Simulation summary

Formula; Space group; Theory; Result; experimental value
K2Mo5O15; P21/m; r2SCAN+rVV10; V/N 13.7 Å^3/atom; -
Fe5B2P; I4/mcm, #140; DFT (PBE); "largest local moment 1.96 μB; μ0M 1.30 T; absolute spin polarisation at the Fermi level 39 %; energy of the lowest non-ferromagnetic order relative to the ferromagnetic state 19 meV per magnetic atom"; ordered moment 1.73 μB (tetragonal, for Fe, magnetization), saturation moment per atom 1.08 μB (tetragonal, extrapolated to 0 K)
BaOs2O6; I4122; r2SCAN meta-GGA; "largest local moment 1.11 μB; μ0M 0.00 T; energy of the lowest non-ferromagnetic order relative to the ferromagnetic state -201.2 meV per magnetic atom"; -
Na2CsBP2; I4/mmm, #139; an optimally tuned hybrid (PBE-based); "tuned short-range Hartree–Fock exchange fraction 28.8 %; spread Ω of the Wannier function used in the optimal tuning 3.31 Å²"; -
Be2Ir2Hf; I4/mmm, #139; r2SCAN meta-GGA; calculated bandgap 0.00 eV; -
AlNi2NaO6; C2/m, #12; DFT (PBEsol); total magnetic moment per atom 0.00 μB/atom; -
platinum ditelluride (PtTe2); P63/mmc, #194; r2SCAN+rVV10; formation energy from the elements -0.35 eV/atom; PtTe2 (P-3m1): formation enthalpy -14 kcal/mol, or -0.202 eV/atom (298 K)
Sn4Ru9Ti7; I-4, #82; r2SCAN meta-GGA; formation energy from the elements -0.62 eV/atom; -
VBrF; I41md, #109; r2SCAN+U; "largest local moment 2.29 μB; μ0M 0.00 T; energy of the lowest non-ferromagnetic order relative to the ferromagnetic state -19 meV per magnetic atom"; -
lithium chromium titanate (LiCrTiO4); P-4m2, #115; r2SCAN+U; V/N 10.3 Å^3/atom; -
Cu2RuH6; Fm-3m, #225; r2SCAN meta-GGA; V/N 6.8 Å^3/atom; -
Na2HgSnS4; P-1; r2SCAN meta-GGA; V/N 22.1 Å^3/atom; -